[LDA] HfV3O8 (C2/m): density of states within about 0.4 eV of the Fermi level = 0.595 states/eV per atom, spin polarisation near the Fermi level = 78.84 %, largest spin moment on one atom = 0.988 μB
[r²SCAN] simple hexagonal Si (P6/mmm), started as Cmcm: volume = 15 Å³ per atom [measured: Si (Fd-3m): volume 20.02 Å³/atom (diffraction)]
[PBEsol+D3] LaAlS₃ (R-3c, no. 167) (remark: without LO-TO splitting): top optical phonon = 404 cm⁻¹
[PBE0] NaIn₄I₅ (R-3m, no. 166), +2.4% (0001) biaxial strain: calculated band gap = 2.7 eV
[PBEsol] L10 FePt (P4/mmm, no. 123): density of states within about 0.2 eV of the Fermi level = 0.643 states/eV per atom, mean Fermi velocity = 5.045 10⁵ m/s, spin polarisation near the Fermi level = -35.21 %, largest spin moment on one atom = 2.857 μB, magnetocrystalline anisotropy (positive for an easy axis) = 1.464 meV/atom, magnetocrystalline anisotropy per volume (positive for an easy axis) = 17.49 MJ/m³ [measured: ordered moment 2.8 μB (for Fe, by neutron diffraction, on a bulk sample); FePt (L1_0, P4/mmm): magnetic anisotropy constant 7 MJ/m³ (uniaxial)]
[PBEsol] W₂In₂C (P6₃/mmc, no. 194): calculated band gap = 0.0 eV
[evGW0@r2SCAN] SiGe₅N₈ (Pm, no. 6): calculated smallest direct gap = 4.837 eV
[GFN1-xTB (tight binding)] GaAs (P63/mmc): bulk modulus = 65 GPa [measured: GaAs (F-43m): bulk modulus 76 GPa (polycrystal, 298 K)]
[r2SCAN+rVV10] Sn3HfSSe7 (Cm), +1% uniaxial strain along [010]: lattice constant a = 25.45 Å, lattice constant b = 3.821 Å, lattice constant c = 6.599 Å, density = 5.963 g/cm³, mean distance to the nearest neighbour = 2.670 Å, shortest distance from Sn to its first shell of neighbours = 2.679 Å
[r²SCAN] Sc₄RuPd₂Zn (R-3m, no. 166): elastic constant C33 = 179.7 GPa, elastic constant C44 = 49.59 GPa, Poisson's ratio (Hill average) = 0.317, longitudinal speed of sound in a polycrystal = 5.205 km/s, transverse speed of sound in a polycrystal = 2.696 km/s, elastic Debye temperature = 345.4 K
[PBEsol] V₃Mo₂Cr₄ (P-3m1, no. 164), pressurized to 10 GPa: volume = 12 Å³ per atom
[rSCAN] TaRhCoHg (I-4m2, no. 119): density of states within about 0.2 eV of the Fermi level = 0.441 states/eV per atom, mean Fermi velocity = 4.912 10⁵ m/s
[r²SCAN] In2Ga4AlSb7 (R3m), +4.5% biaxial strain in the (11-20) plane: lattice constant a = 4.558 Å, lattice constant c = 79.42 Å, density = 5.010 g/cm³, mean distance to the nearest neighbour = 2.739 Å, shortest distance from In to its first shell of neighbours = 2.816 Å, longest distance from In to its first shell of neighbours = 2.934 Å
[rev-vdW-DF2] HfZrPtS₃Se₃ (Cm, no. 8): calculated smallest direct gap = 0.687 eV
[RPA@r2SCAN] CuCdAlO3 (Cm): energy of formation = -1.8 eV per atom
[SCAN] Cs2AgBiBr6 (Fm-3m), -1.2% biaxial strain in the (001) plane: hole mass (harmonic mean over directions) = 0.339 m_e, energy relative to the unstrained cell = 1.942 meV/atom, mean in-plane stress, positive in tension = -0.667 GPa
[HSE06] KTlZn₂As₂ (P-3m1, no. 164): calculated band gap = 1.2 eV
[PBEsol] AgFeClBr₃ (P1, no. 1): volume = 30 Å³ per atom
[PBEsol] NaMgSb (P4/nmm, no. 129): lattice constant a = 4.610 Å, lattice constant c = 7.623 Å, density = 3.465 g/cm³, mean distance to the nearest neighbour = 2.980 Å, shortest distance from Na to its first shell of neighbours = 3.164 Å, longest distance from Na to its first shell of neighbours = 3.923 Å [measured: a = 4.653 Å]
[HSE06+BSE] Sr₂Lu₂O₅ (P4/mmm, no. 123): refractive index at 589 nm with excitons = 2.050
[r²SCAN] KAgCl₃ (R-3c, no. 167), +1.6% (0001) biaxial strain: volume = 26 Å³ per atom
[EAM (force field)] Fe3CoPt4 (C2/m): shear modulus (Hill average) = 59.22 GPa, Young's modulus (Hill average) = 163.0 GPa, Poisson's ratio (Hill average) = 0.376, longitudinal speed of sound in a polycrystal = 4.278 km/s, transverse speed of sound in a polycrystal = 1.908 km/s, elastic Debye temperature = 273.6 K
[PBEsol+DMFT] Fe₂WCSn (P4/mmm, no. 123), at the lattice parameters of Fe₂CrCSn: calculated band gap = 0.0 eV
[LDA] AuGeSb (F-43m): reflectance at 589 nm = 64.40 %, refractive index at 589 nm = 3.034, extinction coefficient at 589 nm = 4.221, refractive index at 193 nm = 0.814, extinction coefficient at 193 nm = 2.255